A two-dimensional (2D) nanosheet of zinc gallium selenide was studied in DFT-r2SCAN, where its ionization potential (IP) equals 5.05 eV.
Within DFT-PBEsol, TiSi3O8 (Cmmm) (-1.6% biaxial strain in the (100) plane) is found to have a CBM effective mass of 1.70 m₀.
Within DFT-PBEsol, VSi₅C₅Sn (Cm, #8) is found to have a density of states N(E) averaged over approximately EF ± 0.4 eV of 0.176 states/eV per atom, an electron spin polarization in an energy window around EF of -13.87 % and a largest local magnetic moment (spin contribution) of 0.378 Bohr magnetons.
RuFe₂Pt (P4/mmm, #123) was studied in MACE-MPA-0 (machine-learned potential) (remark: not the ground state; without LO-TO splitting), where its highest-frequency Γ mode without LO–TO splitting equals 199 cm^-1.
Within AM05, Ge₂SeTe (P4/mmm, #123) (at 1 GPa) is found to have a lowest q = 0 optical phonon frequency ν_opt (minus sign if imaginary) of -100.4 cm^-1.
SiGe (Imm2, #44) (-0.5% biaxial strain in the (010) plane) was studied in Tersoff (force field), where its strain-induced change in total energy equals 0.641 meV per atom and its average in-plane stress (σxx + σyy)/2 (tensile > 0) equals -0.974 GPa.
Within GFN1-xTB (tight binding), PbSi₄C₅ (I-4m2, #119) (remark: doubtful) is found to have a hole effective mass mh* harmonically averaged over directions of 0.963 m₀.
Within DFT-PBE, zinc metavanadate (C2, #5) (+0.75% biaxial strain in the (001) plane) is found to have a CBM effective mass of 3.85 m₀.
Within vdW-DF-cx, In₂YAlN₄ (I-42m, #121) is found to have a calculated energy gap of 1.07 eV.
Within DFT-PBE, Cu₂ZnSnO₄ (P-3m1, #164) (-2.4% biaxial strain in the (0001) plane) (remark: doubtful: the smearing may have much effect on the result) is found to have a density of states N(E) averaged over approximately EF ± 0.2 eV of 0.567 states/eV per atom and a largest local magnetic moment (spin contribution) of 0.003 Bohr magnetons.
Within HSE06@PBE, W2S3Se (Cm) is found to have a calculated minimum direct band gap of 1.993 eV.
Within DFT-r2SCAN, a two-dimensional (2D) nanosheet of GeSb₂STe₃ (remark: doubtful) is found to have an electron affinity (EA) of 4.48 eV.
Within DFT-PBE, Ga₂AlInS₆ (Cm, #8) is found to have a CBM effective mass of 0.19 m₀.
Within BLYP, wurtzite InN (P63mc) is found to have a cell volume per atom of 17.2 A^3/atom. Experiment gives it a volume of 15.39 Å³/atom (diffraction).
Within DFT-PBE, LiTaRu2 (Fm-3m) (on the lattice of LiWRu2) is found to have a density of states N(E) averaged over approximately EF ± 0.2 eV of 0.798 states/eV per atom, an average vF of 4.005 10⁵ m/s, a GH of 73.88 GPa, a Hill-averaged Young's modulus of 199.7 GPa, a C11 of 327.9 GPa and a C12 of 172.0 GPa.
Ba₂SnTiO₆ (Fm-3m, #225) was studied in DFT-PBE, where its enthalpy of formation equals -2.67 eV atom⁻¹.